With DD-r2SCANH with spin-orbit coupling, we obtain for InGeAsO6 (space group P-31c) a difference between the lowest direct and fundamental band gaps (E_dir − E_g) in DD-r2SCANH of 0.14 eV.
Calculations on the (100) surface of Ta7Nb2Te (space group P21/c) (slab: large) with DFT (r2SCAN) yield a r2SCAN-calculated hydrogen adsorption energy ΔE_H of -0.59 eV, a r2SCAN-calculated chlorine adsorption energy ΔE_Cl of -1.05 eV and a r2SCAN adsorption energy of H relative to that of Cl of 0.45 eV.
With r2SCAN+U, we obtain for MgAl8V3O16 (space group P1) a theoretical direct band gap of 2.01 eV.
With hybrid DFT (HSE06), we obtain for KMo6O12 (space group I4/m) a ρ of 5.96 g/cm^3.
Calculations on an intermetallic TiGaAl2(101) slab (space group I4/mmm) with DFT (r2SCAN) yield a work function φ of 4.5 eV.
With DFT (PBEsol), we obtain for a ThSiS4(100) slab (space group I-42d) a surface energy per unit area of 0.3 J m⁻².
Calculations on CaBiO(CO3)F (space group Pcca) with hybrid DFT (HSE06) yield a theoretical bandgap of 4.0 eV.
Calculations on 18H-SiC (space group P3m1) with HSE06+D3 yield a theoretical direct band gap of 4.39 eV and a ρ of 3.31 g/cm^3. In experiments on SiC (3C, F-43m), the smallest direct gap is 6.0 eV (298 K). In experiments on SiC (phase not stated), the density is 3.21 g/cm³ (300 K).
Calculations on the rhenium aluminum silicide Re9Al8Si10 (space group Pmm2) with DFT (r2SCAN) yield a V/N of 13 A^3/atom.
Calculations on the magnesium scandium telluride MgSc2Te4 (space group R-3m) with r2SCAN+rVV10 yield a magnetic moment per atom of 0.0 μ_B/atom.
Calculations on intermetallic Y12ScMg45 (space group R3m) with DFT (r2SCAN) yield a ρ of 2.53 g/cm^3, a signed distance to the hull of all other phases (positive above) of 24 meV per atom, a cohesion energy of 2.31 eV/atom and a total density of states (TDOS) at E_F of 0.64 per eV per atom.
Calculations on TiGe23N32 (space group P-43m) with r2SCANh yield an enthalpy of formation of -0.1 eV/atom.
Calculations on Zn3WN4 (space group Pbca) with DFT (r2SCAN) yield a G of 60 GPa and a Young's modulus of 160 GPa.
Calculations on Sr2Si5N8 (space group Pmn21) with hybrid DFT (HSE06) yield a theoretical direct band gap of 4.50 eV. In experiments on Sr2Si5N8 (Pmn21), the optical gap is 4.68 eV (at an unstated temperature, by diffuse reflection, on a powder).
Calculations on LaB3N4 (space group P-62c) with r2SCAN+rVV10 yield a ρ of 5.16 g/cm^3, a signed distance to the hull of all other phases (positive above) of 99 meV per atom and a cohesion energy of 6.71 eV/atom.
Calculations on intermetallic V9Mn8Fe2 (space group I4/mmm) with DFT (r2SCAN) yield a V/N of 13 A^3/atom.
Calculations on Mn(AsF6)2 (space group R-3) with r2SCAN+U+rVV10 yield an enthalpy of formation of -2.4 eV/atom.
Calculations on Ba22PbHgW8O48 (space group P-1) with r2SCANh yield a magnetic moment per atom of 0.0 μ_B/atom.
With r2SCAN+U, we obtain for the barium hafnium oxide Ba2HfO4 (space group I4/mmm) a V/N of 17 A^3/atom.
With r2SCAN+U+rVV10, we obtain for CuGeSiO5 (space group P21/c) a magnetic moment per atom of 0.0 μ_B/atom.
With rev-vdW-DF2, we obtain for SiOSe (space group Pnma) a theoretical direct band gap of 3.31 eV.
Calculations on the mercury aluminum oxide HgAl2O4 (space group Fd-3m) with r2SCAN+rVV10 yield a G of 59 GPa and a Young's modulus of 162 GPa.
Calculations on the calcium copper zinc oxide Ca7Cu8ZnO16 (space group P4mm) with hybrid DFT (HSE06) yield a ρ of 4.88 g/cm^3 and a signed distance to the hull of all other phases (positive above) of 63 meV per atom.
Calculations on AlIrCl6 (space group P2/c) with r2SCAN+rVV10 yield an enthalpy of formation of -1.3 eV/atom.